[PBEsol] tetragonal TaGa (space group P4/mmm, No. 123): average DOS within approximately ±0.2 eV of the Fermi level = 0.422 states/eV per atom, average electron speed at the Fermi level = 6.343 10⁵ m/s
[r2SCAN] orthorhombic In5P2As3 (space group Imm2, No. 44): direction-averaged hole mass m_h (harmonic mean) = 0.081 mₑ
[PET-OMAD-S (machine-learned potential)] ZrTaSi2 (space group P21/m), -2.4% uniaxial strain along [001], other dimensions held: strain energy per atom = 7.935 meV per atom, uniaxial tensile stress (negative in compression) = -6.515 GPa
[PET-OMAD-S (machine-learned potential)] Zn4TeSSe2 (space group P3m1), +2% biaxial strain in the (0001) plane, other dimensions held: strain energy per atom = 7.654 meV per atom, average in-plane normal stress (+ tensile, − compressive) = 2.561 GPa
[MACE-MPA-0 (machine-learned potential)] PbGeSi2O8 (space group P3m1): formation enthalpy = -1.93 eV/atom
[PBE] orthorhombic GaAlAsSb (space group Pmm2, No. 25), -2% equibiaxial strain in (001): cell parameter a = 4.146 Å, lattice parameter b = 4.153 Å, unit-cell edge length c = 6.086 Å, mass density = 4.650 g/cm^3, mean nearest-neighbour distance = 2.539 Å, shortest Al–neighbor distance in the first coordination shell = 2.502 Å
[PBE] monoclinic SnGe2Se3 (space group C2/m, No. 12): formation enthalpy = -0.28 eV/atom
[r2SCAN] monoclinic RuCoPt2Si8 (space group P2/m, No. 10): average DOS within approximately ±0.4 eV of the Fermi level = 0.250 states/eV per atom
[PET-OMat-S (machine-learned potential)] monoclinic Cd3HgS2Se2 (space group Cm, No. 8): average volume per atom = 28.2 Å³/atom
[RPBE] Sn2GeSiO8 (space group C2), -1.5% uniaxial strain along [100]: average volume per atom = 17.1 Å³/atom
[PBEsol] cubic WO3, -4.5% [001] uniaxial strain: strain energy per atom = 66.63 meV per atom, uniaxial tensile stress (negative in compression) = -36.43 GPa
[PBEsol] rhombohedral Na4PtPd (space group R-3m, No. 166): average volume per atom = 25.7 Å³/atom
[HSE06] monoclinic TaSbO5 (space group Pm, No. 6), at a pressure of 12 GPa: calculated band-gap energy = 4.04 eV
[PBEsol] Ba2ZrTiO6 (space group P4/mmm), +3% biaxial strain in the (001) plane, other dimensions held: average in-plane normal stress (+ tensile, − compressive) = 10.24 GPa
[PBE] rutile TaO2 (space group P42/mnm): average DOS within approximately ±0.2 eV of the Fermi level = 0.411 states/eV per atom
[PBEsol] tetragonal Al5GaN6 (space group P4/mmm, No. 123), constrained to the Al5InN6 lattice (remark: doubtful): direction-averaged hole mass m_h (harmonic mean) = 0.542 mₑ
[mBJ] Sr2HfSnO6 (space group C2/m), at 12 GPa (remark: doubtful): direction-averaged hole mass m_h (harmonic mean) = 2.381 mₑ
[PBE] rhombohedral TiVC2 (space group R-3m, No. 166): cell parameter a = 3.001 Å, unit-cell edge length c = 14.73 Å, mass density = 5.324 g/cm^3, mean nearest-neighbour distance = 2.112 Å
[PET-OMAD-S (machine-learned potential)] PbTaGe2 (space group Pmm2): average volume per atom = 25.0 Å³/atom
[PBEsol] monoclinic TiVO4 (space group Pc, No. 7), -0.75% [010] uniaxial strain: average DOS within approximately ±0.4 eV of the Fermi level = 0.378 states/eV per atom, spin polarisation near the Fermi level = 82.62 %, maximum atom-resolved spin moment = 0.713 Bohr magnetons, strain energy per atom = 0.235 meV per atom, uniaxial tensile stress (negative in compression) = -1.017 GPa
[PBE] hexagonal MoC (space group P63/mmc, No. 194): average volume per atom = 10.5 Å³/atom
[MACE-MPA-0 (machine-learned potential)] argutite (GeO2), +1.5% equibiaxial strain in (110): average volume per atom = 10.0 Å³/atom; vs experiment: unstrained GeO2 (P42/mnm): volume = 9.26 Å³/atom (diffraction)
[WC] L12 Pd3Fe, +2.4% biaxial (001) strain at constant perpendicular cell length: average DOS within approximately ±0.2 eV of the Fermi level = 0.834 states/eV per atom, average electron speed at the Fermi level = 3.050 10⁵ m/s, spin polarisation near the Fermi level = -46.19 %, maximum atom-resolved spin moment = 3.367 Bohr magnetons; vs experiment: unstrained Pd3Fe (Cu3Au type, Pm-3m): ordered moment = 2.86 μB (for Fe)
[PBE+D3(BJ)] trigonal Nb2O3Se (space group P3m1, No. 156), -1.5% equibiaxial strain in (0001): cell parameter a = 3.019 Å, unit-cell edge length c = 10.50 Å, mass density = 6.267 g/cm^3, mean nearest-neighbour distance = 2.159 Å, shortest O–neighbor distance in the first coordination shell = 2.043 Å, longest center-to-vertex distance in the O coordination polyhedron = 2.349 Å
[SevenNet-0 (machine-learned potential)] Ca2HfZrO6 (space group P4/mmm): lowest optical phonon frequency at Γ (imaginary shown as negative) = -160.7 1/cm
[LDA] tetragonal BiOCl (space group P4/nmm, No. 129), [001] axis strained by +2%, remaining dimensions unchanged: strain energy per atom = 1.244 meV per atom, uniaxial tensile stress (negative in compression) = 1.093 GPa
[PET-OMAD-S (machine-learned potential)] Li4Cl3Br (space group Cmmm), -1% uniaxial strain along [100]: lowest optical phonon frequency at Γ (imaginary shown as negative) = 90.90 1/cm
[PBEsol] rhombohedral InGaNSb (space group R3m, No. 160), +2.4% biaxial (10-10) strain at constant perpendicular cell length (remark: doubtful): average electron speed at the Fermi level = 4.164 10⁵ m/s, strain energy per atom = 11.77 meV per atom
[PBEsol] Ti2CSn (space group P63/mmc), on the lattice of Hf2CSn: average DOS within approximately ±0.2 eV of the Fermi level = 0.670 states/eV per atom
[PBE] trigonal Pb2SnSe2Te (space group P3m1, No. 156), at a pressure of 1.5 GPa: average volume per atom = 30.0 Å³/atom
[HSE06@PBE] SnSb2Te4, sheet, -1% biaxial strain in its plane: calculated band-gap energy = 0.78 eV
[PET-MAD-S 1.6 (machine-learned potential)] CsTlBr2 (space group P-3m1): G_VRH = 5.53 GPa, Hill Young's modulus E_H = 14.79 GPa, C11 = 18.43 GPa, C12 = 12.26 GPa, C13 = 12.60 GPa, C33 = 25.95 GPa